Simulation summary

Within PET-OMat-S (machine-learned potential), NbPtSi (space group P63mc) (remark: without LO-TO splitting) is found to have a top zone-centre optical mode of 304 cm⁻¹.
Within HSE12, PdY2Te (space group R3m, rhombohedral) is found to have a density of electronic states g(E) within roughly 0.2 eV on either side of the Fermi level of 0.261 states/eV per atom and an average band velocity magnitude at E_F of 4.917 10⁵ m/s.
CdNaI3 (space group C2/m, monoclinic) was studied in vdW-DF2, where its CBM effective mass equals 0.29 m0.
Within GGA-PBEsol, Li2B (space group R-3m, rhombohedral) is found to have a ρ_ph(300 K) in the ab plane of 9.681 μΩ-cm, a 300 K lattice-scattering resistivity along c of 39.26 μΩ-cm, an EPC constant λ of 0.337 and an electron mean free path at 300 K of 11.63 nm.
Within DFT-LDA, KNa2Au3SbP (space group R3m) (-0.8% biaxial strain in the (0001) plane) (remark: doubtful: the gap is so narrow that the bands may be crossed or inverted) is found to have a calculated smallest valence-to-conduction band gap at the same k-point of 0.320 eV.
Within GGA-PBEsol, Cd3BeS3Te (space group R3m) is found to have a CBM effective mass of 0.16 m0.
Within BLYP, Ag4Ni4Ge (space group I4/mmm, tetragonal) is found to have a density of electronic states g(E) within roughly 0.2 eV on either side of the Fermi level of 0.917 states/eV per atom, a spin polarization near E_F of -36.77 % and a maximum local spin moment of 0.219 Bohr magnetons.
Within GGA-PBEsol, SnAl2ZnAs4 (space group I-42m, tetragonal) is found to have a volume of 23.9 Å³ per atom.
Within r2SCAN-L, Z-phase CrTaN (space group P4/nmm, tetragonal) (-0.5% biaxial strain in the (100) plane) is found to have a density of electronic states g(E) within roughly 0.2 eV on either side of the Fermi level of 0.364 states/eV per atom, a ΔE vs. the undeformed cell of 1.071 meV atom⁻¹ and a mean in-plane stress σ_∥ (positive = tensile) of -2.782 GPa.
AlRhRu4 (space group P-6m2, hexagonal) was studied in MS2, where its density of electronic states g(E) within roughly 0.2 eV on either side of the Fermi level equals 0.979 states/eV per atom.
AlSb3S2Se4 (space group Cm, monoclinic) was studied in r2SCAN meta-GGA, where its CBM effective mass equals 0.52 m0.
As measured, NbAlO4 (C2/m) at ambient pressure has a static permittivity of 12 (ceramic, at microwave frequency). Within r2SCAN meta-GGA, NbAlO4 (space group F-43m, cubic) (at 6 GPa) is found to have an ε_s of 3.8.
PtIrRuTi (space group Pmmm, orthorhombic) was studied in MACE-MPA-0 (machine-learned potential), where its lowest Γ-point phonon frequency excluding acoustic modes (imaginary reported as negative) equals 106.0 cm⁻¹.
When unstrained CdS (P63mc) is measured, the band gap is 2.42 eV. Within LC-ωPBE, wurtzite CdS (space group P6_3mc, hexagonal) (-1% uniaxial strain along [0001]) is found to have a calculated band gap E_g of 7.09 eV.
RuMoVTa (space group P4mm, tetragonal) was studied in PET-MAD-S 1.6 (machine-learned potential), where its incompressibility equals 198 GPa.
Within r2SCAN meta-GGA, ZnIrFeTi (space group F-43m, cubic) (remark: doubtful) is found to have a ΔH_f of -0.40 eV/atom.
Within PET-MAD-S 1.6 (machine-learned potential), Zr2ZnGa3 (space group R-3m) is found to have a ΔH_f of -0.55 eV/atom.
Within r2SCAN+SOC, Zr2CO (space group R-3m) (+1% uniaxial strain along [0001]) is found to have a density of electronic states g(E) within roughly 0.2 eV on either side of the Fermi level of 0.285 states/eV per atom, an average band velocity magnitude at E_F of 6.603 10⁵ m/s, a direction-averaged Drude plasma frequency of 5.770 eV, an ab-plane unscreened plasma frequency of 6.643 eV, a Drude ħω_p (c-axis component) of 3.409 eV and a direction-averaged ρλ of 12.51 10⁻¹⁶ Ω m².
Within r2SCAN+D3(BJ), Ga2In2SSe3 (space group Pm, monoclinic) is found to have an orientationally averaged effective hole mass (harmonic average) of 0.315 m0.
Ti3MoW2Ge2Si (space group Amm2) was studied in HSE06 hybrid DFT, where its volume equals 15.3 Å³ per atom.
SnCeO4 (space group P4/mmm, tetragonal) (1 + 1 superlattice) was studied in GGA-PBEsol, where its volume equals 12.2 Å³ per atom.
CdCu3 (space group Pm-3m, cubic) was studied in WC (remark: doubtful), where its average band velocity magnitude at E_F equals 11.01 10⁵ m/s.
Within r2SCAN meta-GGA, TlRu2Sc3 (space group P4/mmm, tetragonal) (on the lattice of Sc3Ru2Al) (remark: without LO-TO splitting) is found to have a top zone-centre optical mode of 339 cm⁻¹.
OsAsSb (space group Pmn21) was studied in r2SCAN meta-GGA, where its lowest Γ-point phonon frequency excluding acoustic modes (imaginary reported as negative) equals 104.9 cm⁻¹, its Tr(κ_L)/3 at 300 K equals 23.22 W/m·K and its average lattice thermal conductivity of the isotopically pure crystal at 300 K equals 23.71 W/m·K.